Task: estimate the r²SCAN result for Cs3ClBr2 [P-3m1].
Answer: computed smallest direct gap 4.997 eV

Q: What does SCAN give for Sr2Y2O5 [C2/m] (on the lattice of Sr2Sc2O5)?
A: The computed smallest direct gap is 3.693 eV.

Q: What does DD-r2SCANH give for ScSb2Se2S2Br [C2/m] (+2% uniaxial strain along [010])?
A: The computed smallest direct gap is 2.002 eV.

Task: estimate the r2SCAN+D3(BJ) result for Bi4Sb2S3 [P-3m1] (+2.25% (0001) biaxial strain).
Answer: computed smallest direct gap 0.782 eV

Task: estimate the HSE06 result for SrCaAuSb [F-43m] (uniaxial [100] strain of +1.5%).
Answer: computed smallest direct gap 0.654 eV, strain energy E_s 1.041 meV atom⁻¹ and uniaxial normal stress (compression negative) 0.773 GPa

Q: What does PBEsol+U give for Be2Cd3Te5 [I-4m2]?
A: The computed smallest direct gap is 1.216 eV.

In experiments on unstrained YNbO4 (monoclinic fergusonite, C2/c), the band gap is 4.55 eV (powder, UV-vis diffuse reflectance).
Task: estimate the BLYP result for tetragonal yttrium orthoniobate (uniaxial [001] strain of +1.5%).
Answer: computed smallest direct gap 3.978 eV

Q: What does r²SCAN give for CsRbLi4BiSb [Pmm2] (pressure: 2 GPa)?
A: The computed smallest direct gap is 1.106 eV.

Q: What does LDA give for RbTlS [R3m]?
A: The computed smallest direct gap is 1.546 eV.

Q: What does HSEsol give for Mg3ZnSe4 [R-3m]?
A: The computed smallest direct gap is 2.139 eV.

Q: What does HSE06 give for Sc2GaAlN4 [P4/mmm] (+2.4% biaxial strain in the (001) plane, other dimensions held)?
A: The computed smallest direct gap is 1.715 eV, the strain energy E_s is 17.91 meV atom⁻¹ and the half-trace of the in-plane stress tensor (compression negative) is 11.11 GPa.

Q: What does evGW0@r2SCAN give for SiGe [Imm2] (-2.4% biaxial strain in the (001) plane)?
A: The computed smallest direct gap is 1.008 eV.